We ran r²SCAN on antiperovskite Mg3AsN and found that its net magnetic moment μ is 0.0 μB/atom.
When Mg15Sn16GeP32 (space group I-4, no. 82) is calculated with r2SCANh, the E_f is -0.4 eV/atom.
In experiments on BiCd2VO6 (Cmc21), the band gap is 2.78 eV (powder, 295 K, diffuse reflectance). We ran G0W0 with spin-orbit coupling on bismuth cadmium vanadium oxide (BiCd2VO6) (space group Cmc21, no. 36) and found that its calculated energy band gap is 3.9 eV.
We ran r2SCAN+D4 on 4H-gallium selenide and found that its net magnetic moment μ is 0.0 μB/atom.
In experiments on TaON (P21/c), the smallest direct gap is 2.67 eV (powder, optical) and the band gap is 2.37 eV (powder, optical). We ran HSE06 on baddeleyite-type tantalum oxynitride and found that its calculated smallest direct band-gap energy Eg,dir is 3.37 eV and its calculated Eg^SOC is 3.13 eV.
When a Ti2SiAs3(110) slab (space group P-4m2, no. 115) is calculated with r²SCAN, the surface energy is 1.1 J/m^2.
We ran RPBE on a Co9Si4B2(001) slab (space group I-42m, no. 121) and found that its DFT (RPBE) adsorption energy for O* is -0.162 eV.
We ran rev-vdW-DF2 on strontium tin bromide (SrSn2Br6) (space group C2/m, no. 12) and found that its ρ is 4.59 g/cm³ and its decomposition energy ΔEd (compound minus competing phases) is 21 meV/atom.
When a dihafnium silicide(112) slab (space group I4/mcm, no. 140) is calculated with LDA, the surface energy is 2.5 J/m^2.
We ran r²SCAN on the Hf-Ta compound HfTa2 (space group I4/mmm, no. 139) and found that its ρ is 15.37 g/cm³, its decomposition energy ΔEd (compound minus competing phases) is 103 meV/atom, its crystal binding energy relative to isolated atoms is 7.33 eV/atom and its D(EF) is 1.22 per eV per atom.
When barium arsenate (space group R-3m, no. 166) is calculated with r²SCAN, the bulk modulus is 78 GPa.
When a shandite-type Pd3Tl2S2(0001) slab is calculated with RPA, on RPBE's structures (remark: relaxed again to a volume 10% larger than its try's), the OH adsorption energy E_ads calculated within the random-phase approximation (RPA) is 0.80 eV, the RPA adsorption energy of O is 1.96 eV and the atomic oxygen adsorption energy minus OH adsorption energy within the random-phase approximation (RPA) is 1.16 eV.
When Bi2O2(SO4) (space group P21/c, no. 14) is calculated with r²SCAN, the bulk modulus is 39 GPa.
We ran r²SCAN on the Ta-Fe-Pd compound TaFePd6 (space group P4/mmm, no. 123) and found that its maximum local magnetic moment is 3.56 μB, its spontaneous magnetization is 0.39 T, its absolute DOS spin polarization at EF is 40 % and its energy advantage of parallel spin alignment over the best alternative arrangement is 11 meV per magnetic atom.
We ran r²SCAN on the La-Ag-Zn compound La3Ag5Zn6 (space group Immm, no. 71) and found that its elastic shear modulus is 22 GPa and its E-modulus is 59 GPa.
When Ta2Si2O7 (space group Cmc21, no. 36) is calculated with HSE06, the calculated energy band gap is 1.7 eV.
We ran the study of adsorption in HSE06 (starting from r2SCAN's structures) on the (10-1) surface of zirconium tantalum carbide (ZrTa5C6) (space group C2/m, no. 12) and found that its energy of oxygen adsorption with the Heyd–Scuseria–Ernzerhof (HSE06) functional is 0.029 eV.
When interstitial In in In2AsP (space group P-4m2) is calculated with r2SCAN+rVV10 (remark: sensitive to the k-mesh, may include the filling of a band), the binding energy of an extra indium atom to the host lattice is -3.24 eV.
We ran r2SCAN+rVV10 on the point defect V_{I}× in cesium indium iodide (CsInI2) (space group P21/m, no. 11) and found that its vacancy-induced change in total magnetic moment is 1 μB.
When the (001) surface of tungsten molybdenum nickel phosphide (WMoNiP3) (space group C2/m, no. 12) (non-spin-polarized) is calculated with r²SCAN (remark: perhaps lowered by a distortion), the surface energy is 1.7 J/m^2.
When barium cyanamide (space group R-3c, no. 167) is calculated with HSE06, the net magnetic moment μ is 0.0 μB/atom.
We ran r²SCAN on the Ni-Cu-Ga compound NiCuGa4 (space group I4/mcm, no. 140) and found that its E_f is -0.2 eV/atom.
When sodium calcium bismuth oxide (Na3Ca2BiO6) (space group Fddd, no. 70) is calculated with DD-RSH-CAM, the calculated Eg (DD-RSH-CAM) is 4.87 eV.
When BaBe2N2 (space group I4/mcm) is calculated with derived from a search for surface states (r2SCAN+rVV10), the surface-to-bulk band gap ratio (semilocal DFT) is 38 %.
We ran RPBE on the (001) surface of Ru-Be-Ga compound Ru2Be2Ga (space group I4/mmm, no. 139) (slab: large) and found that its E_ads of CO (RPBE) is -1.78 eV.
We ran r²SCAN on the (211) surface of copper magnesium oxide (Cu2MgO4) (space group I41/a, no. 88) (remark: may be polar) and found that its surface energy is 1.3 J/m^2.
We ran r²SCAN on the Ba-Mg-Pb compound Ba2Mg5Pb3 (space group P-4m2, no. 115) (elements: metals) and found that its ΔE for the lowest-energy site swap of two unlike atoms is 0.15 eV.
We ran r2SCAN+U on W2O5 (space group P2/m) and found that its net magnetic moment μ is 0.0 μB/atom.
When HfSe2 (P-3m1) is measured, the band gap is 1.22 eV (CdI2-type layered hexagonal, single crystal, 300 K, optical absorption). We ran r²SCAN on CdI2-type hafnium diselenide (temperature: 300, carriers: electrons, doping: 19) and found that its calculated Eg^SOC is 0.68 eV.
We ran r2SCAN+rVV10 on Cd32GaSe8S24 (space group Cm, no. 8) (non-spin-polarized) and found that its E_f is -0.7 eV/atom.
When niobium copper silicide (NbCuSi2) (space group P4/nmm, no. 129) is calculated with r²SCAN, the atomic volume is 14 A^3/atom.
When PmMn2O6 (space group P-31m) is calculated with r²SCAN, the E_f is -2.4 eV/atom.